compound; symmetry; case; theory; remark; valence band maximum below the vacuum level [eV]; measured
α-SnO; P4/nmm; sheet, 5 layers; DFT-LDA; -; 4.49; SnO (P4/nmm): ionisation energy 4.65 eV (film, p-type, measured in air, photoelectron spectroscopy in air)
MgZnSe2; -; (11-20) thin film, t ≈ 10 Å, outermost Se atoms replaced with Te; revPBE+D3(BJ); -; 5.65; -
(100)-oriented RbC2N3 surface; #57; 8.6 Å thin film; rSCAN; -; 6.55; -
(100)-oriented Na2MgCl4 surface; #55; 17.2 Å thin film; HSE06@PBE; -; 7.77; -
KNaSe; F-43m; (110) surface, 12.9 Å film; PBE+D3(BJ); -; 3.62; -
PbSe; #63; 2D sheet, layer count 3; DFT (PBE); -; 4.33; -
(110)-oriented RbAuO surface; #139; 20.9 Å thin film; DFT (PBEsol); -; 3.29; -
(11-20)-oriented SnGe2S3 surface; #156; 7.7 Å thin film; LAK; -; 4.87; -
CsRbF2; R-3m; (11-20) surface, 6.3 Å film; HSE06@PBE; -; 6.70; -
(001)-oriented Ge-III surface; -; slab thickness 7.1 Å, H-passivated; DFT-LDA; -; 4.83; -
GaAl2As3; -; (100) film, about 8 Å thick ({110} on the underlying cubic axes), with Sb for the outermost As; DFT (PBE); -; 4.62; -
Cs2PtBr6; -; (110) thin film, thickness ≈ 8 Å, indices referred to the ordered cell, F substituted for the outermost Br; DFT (PBE); -; 5.86; -
(11-20)-oriented SrGa2H2 surface; #164; 4.4 Å thin film; DFT (PBE); -; 3.47; -
(11-20)-oriented ZnHg2S2Se surface; #156; 4.2 Å thin film; DFT (PBE); -; 5.76; -
(010)-oriented Ge2Sb2Te5 surface; #8; 12.0 Å thin film; DFT (PBEsol); -; 4.48; -
(100)-oriented t-ZrO2 surface; -; 9.0 Å thin film; HSE06@PBE; -; 6.27; -
(11-20)-oriented B2NP surface; #160; 8.6 Å thin film; SCAN; -; 4.94; -
(010)-oriented MgZn3O4 surface; #38; 11.7 Å thin film; DFT (PBEsol); -; 5.97; -
(100)-oriented In5P4As surface; #44; 4.2 Å thin film; DFT (PBE); -; 5.33; -
AlB2N3; P3m1; (11-20) surface, 6.9 Å film; DFT (PBEsol); -; 5.15; -
SnGeSe2; #26; 2D sheet, layer count 3; r2SCAN meta-GGA; doubtful; 3.86; -
epsilon-GaTe; -; 2D sheet, layer count 2; DFT-LDA; doubtful; 4.95; GaTe (C2/m): ionisation energy 4.95 eV
(11-20)-oriented TlAlPAs surface; #156; 10.3 Å thin film; HSE06 hybrid DFT; -; 5.25; -
(11-20)-oriented Hg2AsI surface; #160; 4.5 Å thin film; DFT-LDA; -; 5.81; -
WS2; #194; 2D sheet, layer count 2; DFT-LDA; -; 5.38; WS2 (R3m): ionisation energy 5.74 eV (film, 1 layer)
PbSbO2Br; I4mm; (100) surface, 5.9 Å film; DFT (PBE); -; 5.24; -
α-quartz SiO2; P3221; (0001) surface, 16.3 Å film; r2SCAN meta-GGA; -; 8.71; SiO2 (amorphous): ionisation energy 9.4 eV
CuPt-ordered Ga2PAs; R3m; (11-20) surface, 8.0 Å film; WC+SOC; -; 5.18; -
(11-20)-oriented AgInTe2 surface; #160; 6.9 Å thin film; PW91; -; 5.05; -
(11-20)-oriented CsSbF6 surface; #148; 11.3 Å thin film; DFT (PBE); -; 9.42; -
PbGe3S4; -; 2D sheet; DFT-LDA; doubtful; 4.13; -
Sb4AsTe4Br; -; 2D sheet; HSE06@PBE; doubtful; 5.36; -